compound; symmetry; case; theory; remark; result; expt.
hexagonal gadolinium indate; -; indium-site zirconium, sublattice concentration 1/6; PBEsol; -; "a-axis length 6.345 angstrom; c-axis length 12.34 angstrom; mean distance between the dopant and its 5 nearest neighbours 2.040 angstrom; change in cell volume per atom 0.677 %"; -
MnCo2Al; P4/mmm; Cd substituting for Al, 1 in 8; PBEsol; -; "a-axis length 3.980 angstrom; c-axis length 2.855 angstrom; mean distance between the dopant and its 8 nearest neighbours 2.522 angstrom; change in cell volume per atom 1.590 %"; -
InAl3PAs3; P3m1; -; r2SCAN; -; "a-axis length 4.042 angstrom; c-axis length 26.65 angstrom"; -
HfNiGe₂; Pmn2₁, #31; -; r2SCAN; -; "a-axis length 3.881 angstrom; b 6.069 angstrom; c-axis length 5.439 angstrom; density 9.915 g/cm³; mean distance to the closest neighbouring atom 2.465 angstrom; separation of the closest pair of atoms 2.384 angstrom"; -
TaCrGaC; P3̄m1, #164; carbon-site germanium (next to 6 Cr), sublattice concentration 1/8; r2SCAN; doubtful: the cells may be in different spin or electronic states, so their differences needn't come from the stated change; "a-axis length 3.088 angstrom; c-axis length 13.12 angstrom; mean distance between the dopant and its 6 nearest neighbours 2.322 angstrom; change in cell volume per atom 7.405 %"; -
HfTeH₂; R3m, #160; tellurium-site antimony, sublattice concentration 1/16; r2SCAN; -; "a-axis length 3.574 angstrom; c-axis length 14.97 angstrom; mean distance between the dopant and its 11 nearest neighbours 2.987 angstrom; change in cell volume per atom -0.191 %"; -
TiPt₂CuAl₂; P2/m, #10; -; r2SCAN; -; "a-axis length 4.664 angstrom; b 7.946 angstrom; c-axis length 5.286 angstrom"; -
arsenic triselenide; C2/m, #12; -; r2SCAN+rVV10; -; "a-axis length 13.66 angstrom; b 3.736 angstrom; c-axis length 9.489 angstrom; angle between the a and c axes of the conventional cell 94.88 deg"; a = 13.37, b = 3.73, c = 9.31 Å (powder, diffraction, on the paper's own axes)
Zn₆S₃Se₂Te; P3m1, #156; zinc-site lithium (site 4 of 6), sublattice concentration 1/18; r2SCAN; -; "a-axis length 3.938 angstrom; c-axis length 19.63 angstrom; mean distance between the dopant and its 4 nearest neighbours 2.434 angstrom; change in cell volume per atom -0.248 %"; -
SrRhCoSn₂; P4/nmm, #129; -; r2SCAN; -; "a-axis length 4.517 angstrom; c-axis length 10.34 angstrom; density 7.664 g/cm³; mean distance to the closest neighbouring atom 2.738 angstrom; Sr–neighbour distance averaged over the 18 closest atoms 3.487 angstrom"; -
monoclinic tungsten trioxide; P2₁/c, #14; tungsten-site zinc (site 2 of 2), sublattice concentration 1/8; PBEsol; -; "a-axis length 7.675 angstrom; b 7.576 angstrom; c-axis length 10.87 angstrom; mean distance between the dopant and its 6 nearest neighbours 1.975 angstrom; change in cell volume per atom 1.950 %"; -
Pb₄SnSe₅; R3̄m, #166; tin-site antimony, sublattice concentration 1/4; r2SCAN; -; "a-axis length 4.350 angstrom; mean distance between the dopant and its 6 nearest neighbours 2.941 angstrom; change in cell volume per atom -0.092 %"; -
Li₂NbO₃; C2/m, #12; -; HSE06; -; "a-axis length 5.207 angstrom; b 8.790 angstrom; c-axis length 5.234 angstrom; density 4.515 g/cm³; mean distance to the closest neighbouring atom 2.006 angstrom; angle between the a and c axes of the conventional cell 108.1 deg"; -
BaPtAuAs₂; Cmme, #67; barium-site rubidium, sublattice concentration 1/6; r2SCAN; -; "a-axis length 6.516 angstrom; b 6.518 angstrom; c-axis length 10.32 angstrom; mean distance between the dopant and its 18 nearest neighbours 3.527 angstrom; change in cell volume per atom -0.193 %"; -
hexagonal gallium telluride; P6₃/mmc, #194; gallium-site cobalt, sublattice concentration 1/16; r2SCAN+D3(BJ); -; "a-axis length 4.081 angstrom; c-axis length 16.70 angstrom; mean distance between the dopant and its 4 nearest neighbours 2.496 angstrom; change in cell volume per atom -1.165 %"; -
Au₃AgSn₃; R3̄, #148; silver-site cadmium, sublattice concentration 1/4; r2SCAN; -; "a-axis length 8.116 angstrom; c-axis length 17.53 angstrom; mean distance between the dopant and its 12 nearest neighbours 3.117 angstrom; change in cell volume per atom 0.776 %"; -